CrBiMoSb3 in No. 6, +2.4% uniaxial strain along [100], other dimensions held by PW91 → average DOS within approximately ±0.2 eV of the Fermi level 0.423 states/eV per atom, spin polarization ratio near the Fermi energy -27.28 %, largest local magnetic moment (spin contribution) 3.633 μB
YB6 in No. 221 by GGA-PBE → average DOS within approximately ±0.2 eV of the Fermi level 0.121 states/eV per atom, Hill shear modulus 78.65 GPa, VRH Young's modulus 204.5 GPa, elastic stiffness coefficient c11 455.1 GPa, elastic stiffness coefficient c12 28.38 GPa, elastic stiffness coefficient c44 34.17 GPa; vs observed: Young's modulus 383 GPa
SrScCu10 in No. 191, at 8 GPa by GGA-PBE → ΔV/V -6.807 %
LiAg in No. 221, on the lattice of ScAg by CHGNet 0.3.0 (machine-learned potential) → elastic stiffness coefficient c11 2.67 GPa, elastic stiffness coefficient c12 10.15 GPa, elastic stiffness coefficient c44 9.15 GPa
KInSe2 in No. 122 by GGA-PBE → mass density 3.786 g cm⁻³, average nearest-neighbor distance ⟨dNN⟩ 2.787 Å, unit-cell edge length a 7.560 Å, c lattice constant 9.575 Å, mean K-site bond distance (CN = 4) 3.295 Å
FeCo3 in No. 65, -1.2% biaxial strain in the (001) plane by revTPSS → average DOS within approximately ±0.2 eV of the Fermi level 0.889 states/eV per atom, ⟨vF⟩ 3.343 10⁵ m/s, spin polarization ratio near the Fermi energy -64.71 %, largest local magnetic moment (spin contribution) 2.484 μB
NiO in No. 166 by HSE03 → theoretical band gap Eg 4.37 eV; vs observed: band gap 4.0 eV (powder, O K-edge x-ray emission and absorption)
ordered Sn0.4Si0.6 in No. 44 by GGA-PBEsol → atomic volume 25.2 Å³ per atom
ZnBeSeTe in No. 156 by GGA-PBE → electron effective mass 0.15 mₑ
R-Nb2O5 by HSE06@PBE → theoretical band gap Eg 4.13 eV; vs observed: Nb2O5 (phase not stated): band gap 3.4 eV (n-type)
ordered Cd0.5Zn0.5F2, free-standing 2D crystal by PBE+SOC (remark: doubtful) → hole effective mass mh* harmonically averaged over directions 2.104 mₑ
NaLiTa2O6 in No. 155, +1.5% uniaxial strain along [1-100] by PET-OMat-S (machine-learned potential) → atomic volume 11.7 Å³ per atom